[HSE06@PBE] LaHfNO2 [#74], at p = 2.5 GPa: calculated VBM–CBM gap = 3.52 eV [experimental value: LaHfNO2 (Pnma) at ambient pressure: band gap 3.35 eV]